Calculated properties

With DFT (LDA), we obtain for rock-salt titanium nitride an average volume per atom of 9 Å3/atom. Experiment gives TiN (Fm-3m) a volume of 9.49 Å³/atom (diffraction).
With AM05, we obtain for Pb3SiC2 (P3m1) (under 3 GPa pressure) an average volume per atom of 19 Å3/atom.
With MACE-MPA-0 (machine-learned potential), we obtain for VNb4HfN6 (P3m1) an average volume per atom of 11 Å3/atom.
With DFT (LDA), we obtain for yttrium niobate (P-4m2) (under 15 GPa pressure) an average volume per atom of 10 Å3/atom. When YNbO4 (C2/c) at ambient pressure is measured, the volume is 12.36 Å³/atom (diffraction).
With PBE+D3(BJ), we obtain for SnVSe4 (P-3m1) an average volume per atom of 22 Å3/atom.
Calculations on w-BN (P63mc) (+0.8% biaxial strain in the (10-10) plane) with DFT-PBEsol yield an average volume per atom of 6 Å3/atom. Experimentally, unstrained BN (F-43m) has a volume of 5.91 Å³/atom (diffraction).
With PET-OMAD-S (machine-learned potential), we obtain for MoTiN2 (P63/mmc) (under biaxial strain of -2% in the (0001) plane) an average volume per atom of 9 Å3/atom.
Calculations on PbSi3C2Ge2 (Cmm2) (ε_[001] = -1%, uniaxial) with DFT-r2SCAN yield an average volume per atom of 17 Å3/atom.